DFT results

- ordered PdGe$_{0.25}$Si$_{0.75}$ (space group R3): SevenNet-0 (machine-learned potential) shear modulus (Hill average) 12.43 GPa, Young's modulus (Hill average) 35.95 GPa, elastic constant C11 123.3 GPa, elastic constant C12 94.27 GPa, elastic constant C13 104.5 GPa, elastic constant C33 167.8 GPa
- Ag5 Pd1 Sn2 (space group Pmm2): PET-OMAD-S (machine-learned potential) shear modulus (Hill average) 32.58 GPa, Young's modulus (Hill average) 88.65 GPa, Poisson's ratio (Hill average) 0.360, longitudinal speed of sound in a polycrystal 3.783 km/s, transverse speed of sound in a polycrystal 1.768 km/s, elastic Debye temperature 227.9 K
- hexagonal diamond (carbon): DFT (PBE) shear modulus (Hill average) 523.7 GPa, Young's modulus (Hill average) 1121 GPa, elastic constant C11 1184 GPa, elastic constant C12 96.99 GPa, elastic constant C13 14.70 GPa; vs expt.: C (diamond, Fd-3m): shear modulus 535.7 GPa (298 K, isotropic average), Young's modulus 1141 GPa
- Co1 Fe2 Pd1 (space group P4/mmm): PET-OMat-S (machine-learned potential) shear modulus (Hill average) 55.86 GPa, Young's modulus (Hill average) 148.7 GPa, elastic constant C11 188.3 GPa, elastic constant C12 93.87 GPa, elastic constant C13 152.5 GPa, elastic constant C33 218.4 GPa
- ordered YSc$_{1.5}$In$_{0.5}$N$_3$ (space group Cm): SevenNet-0 (machine-learned potential) shear modulus (Hill average) 91.67 GPa, Young's modulus (Hill average) 234.2 GPa
- rock-salt PbTe (space group Fm-3m): DFT (PBEsol) shear modulus (Hill average) 27.61 GPa, Young's modulus (Hill average) 68.79 GPa, elastic constant C11 127.0 GPa, elastic constant C12 4.10 GPa, elastic constant C44 15.07 GPa, Poisson's ratio (Hill average) 0.246; vs expt.: shear modulus 21.1 GPa (300 K, ultrasonic pulse-echo), Young's modulus 56.9 GPa, C11 107 GPa (rocksalt), C12 7.68 GPa (rock salt, single crystal), C44 13.43 GPa (single crystal, 303.2 K), Poisson's ratio 0.256 (isotropic average of measured elastic constants)
- Hf3 Nb1 O8 (space group Pmm2): SevenNet-0 (machine-learned potential) shear modulus (Hill average) 44.36 GPa, Young's modulus (Hill average) 121.8 GPa, Poisson's ratio (Hill average) 0.373, longitudinal speed of sound in a polycrystal 4.842 km/s, transverse speed of sound in a polycrystal 2.181 km/s, elastic Debye temperature 327.1 K
- ordered HgS$_{0.5}$Se$_{0.5}$ (space group Cm): Stillinger-Weber (force field) shear modulus (Hill average) 21.29 GPa, Young's modulus (Hill average) 57.05 GPa